First-principles data

| Compound | Space group | Case | measured | Theory | Remark | Result |
|---|---|---|---|---|---|---|
| Hf2ZrTiN4 | #166 | substitutional W impurity at the Hf site, 1 of 8 replaced | - | PBEsol | - | electronic density of states near the Fermi level (within about 0.4 eV) 0.347 states/eV per atom |
| Ag2Sn | #189 | - | - | r²SCAN | - | electronic density of states near the Fermi level (within about 0.4 eV) 0.297 states/eV per atom |
| Ti2MoCo9 | R3m | neutral Co vacancy (site 1 of 3), 36-atom cell | - | r²SCAN | - | electronic density of states near the Fermi level (within about 0.4 eV) 1.050 states/eV per atom |
| L11 PdAg | - | neutral Ag monovacancy, 32-atom simulation cell | - | HSE06 | - | electronic density of states near the Fermi level (within about 0.4 eV) 0.346 states/eV per atom |
| K2Sc2Bi2Se | #139 | neutral Se monovacancy, 35-atom simulation cell | - | HLE17 | - | electronic density of states near the Fermi level (within about 0.4 eV) 0.352 states/eV per atom |
| SrPt3Si2 | #191 | substitutional In impurity at the Si site, 1 of 12 replaced | - | HSE06 | - | electronic density of states near the Fermi level (within about 0.4 eV) 0.395 states/eV per atom |
| CdI2-type titanium ditelluride | - | substitutional Bi impurity at the Ti site, 1 of 9 replaced | - | r²SCAN+D3(BJ) | - | electronic density of states near the Fermi level (within about 0.4 eV) 0.420 states/eV per atom |
| RuPd5GeSi2 | #38 | - | - | SCAN | - | electronic density of states near the Fermi level (within about 0.4 eV) 0.450 states/eV per atom |
| Ca2Pd9Sb4 | #164 | neutral Pd self-interstitial, 45-atom simulation cell | - | MS-B86bl | - | electronic density of states near the Fermi level (within about 0.4 eV) 0.476 states/eV per atom |
| Ca2InGa3Al4 | P-4m2 | - | - | HSE06 | - | electronic density of states near the Fermi level (within about 0.4 eV) 0.228 states/eV per atom |
| ZrVS4 | #7 | substitutional Bi impurity at the S site (site 3 of 4), 1 of 16 replaced | - | MGGAC | - | electronic density of states near the Fermi level (within about 0.4 eV) 0.228 states/eV per atom; spin polarization near the Fermi level 67.42 %; net magnetic moment of the simulation cell (spin only) 7.013 Bohr magnetons; maximum atom-resolved spin moment 1.879 Bohr magnetons |
| La2ScPd4Sb3 | #115 | substitutional Ag impurity at the Pd site (site 2 of 3), 6.25% Ag doping | - | MGGAC | - | electronic density of states near the Fermi level (within about 0.4 eV) 0.475 states/eV per atom |
| Mg14InBi | #123 | - | - | SCAN | - | electronic density of states near the Fermi level (within about 0.4 eV) 0.406 states/eV per atom |
| NbW3S4Se4 | #187 | neutral Se monovacancy (site 1 of 2), 36-atom simulation cell | - | TM | - | electronic density of states near the Fermi level (within about 0.4 eV) 0.257 states/eV per atom |
| ε-FeSi-type nickel monosilicide | - | substitutional Co impurity at the Ni site, 6.25% Co doping | - | r²SCAN+rVV10 | - | electronic density of states near the Fermi level (within about 0.4 eV) 0.316 states/eV per atom |
| Hf2TiGe2 | #127 | neutral C interstitial, 30-atom simulation cell | - | HSE06 | - | electronic density of states near the Fermi level (within about 0.4 eV) 0.466 states/eV per atom |
| RuPt14Pd | #123 | neutral antisite Ru on the Pt sublattice (site 2 of 5), 32-atom simulation cell | - | HSE06 | - | electronic density of states near the Fermi level (within about 0.4 eV) 1.107 states/eV per atom |
| Y2BiTe | #166 | neutral O interstitial, 28-atom simulation cell | - | PBEsol | - | electronic density of states near the Fermi level (within about 0.4 eV) 0.339 states/eV per atom |
| PdGaAl | #107 | substitutional Zn impurity at the Ga site, 1 of 9 replaced | - | HISS | - | electronic density of states near the Fermi level (within about 0.4 eV) 0.191 states/eV per atom |
| La2Ag2Sn3 | #11 | - | - | HISS | - | electronic density of states near the Fermi level (within about 0.4 eV) 0.230 states/eV per atom |
| Mg4NiZn | #69 | - | - | HSE12 | - | electronic density of states near the Fermi level (within about 0.4 eV) 0.302 states/eV per atom |
| Ti2Pt3Cu3 | #155 | substitutional Zn impurity at the Pt site, 1 of 12 replaced | - | PBEsol | - | electronic density of states near the Fermi level (within about 0.4 eV) 0.331 states/eV per atom |
| L10 NiPt | P4/mmm | - | Ni0.5Pt0.5 (alloy, Fm-3m): ordered moment 0.28 μB (for Ni, magnetic diffuse neutron scattering) | PBEsol | - | electronic density of states near the Fermi level (within about 0.4 eV) 1.508 states/eV per atom; spin polarization near the Fermi level -32.41 %; maximum atom-resolved spin moment 0.703 Bohr magnetons |
| ScZr7 | #71 | neutral O interstitial, 24-atom simulation cell | - | PBEsol | - | electronic density of states near the Fermi level (within about 0.4 eV) 0.977 states/eV per atom |
| WMoRu4Ir2 | Amm2 | neutral Ru-on-Ir antisite, 32-atom cell | - | PBEsol | - | electronic density of states near the Fermi level (within about 0.4 eV) 0.744 states/eV per atom |
| BaCaMn4Bi4 | #6 | - | - | PBEsol | not the ground state | electronic density of states near the Fermi level (within about 0.4 eV) 0.779 states/eV per atom; spin polarization near the Fermi level -22.65 %; Hill shear modulus 23.47 GPa; E_Hill 59.79 GPa; Γ-point frequency of the computational cell's topmost phonon branch 222.4 cm^-1; maximum atom-resolved spin moment 3.618 Bohr magnetons |
| Ni8AgCu3Sn4 | #123 | substitutional Ga impurity at the Sn site (next to 4 Ag, 2 Cu and 8 Ni), 1 of 8 replaced | - | HSE06 | - | electronic density of states near the Fermi level (within about 0.4 eV) 0.379 states/eV per atom |
| Mg2ZrPt3 | P4/mmm | - | - | HSE06 | - | electronic density of states near the Fermi level (within about 0.4 eV) 0.373 states/eV per atom |
| NbIrCo4 | #216 | substitutional Mn impurity at the Co site, 1 of 16 replaced | - | HISS | doubtful: the cell isn't fully relaxed | electronic density of states near the Fermi level (within about 0.4 eV) 0.344 states/eV per atom; spin polarization near the Fermi level -13.80 %; net magnetic moment of the simulation cell (spin only) 33.03 Bohr magnetons; maximum atom-resolved spin moment 3.872 Bohr magnetons |
| Ti2InN | P63/mmc | - | - | PBEsol+U+SOC | - | electronic density of states near the Fermi level (within about 0.4 eV) 0.524 states/eV per atom |
| Sr8Pd5Au | I-4 | Ca substituting for Sr (next to 1 Au and 2 Pd), 1 in 16 | - | r²SCAN+SOC | - | electronic density of states near the Fermi level (within about 0.4 eV) 0.462 states/eV per atom |
| Zr3AlC | #63 | substitutional Na impurity at the Zr site (15-fold site), 1 of 18 replaced | - | r²SCAN+SOC | - | electronic density of states near the Fermi level (within about 0.4 eV) 0.614 states/eV per atom |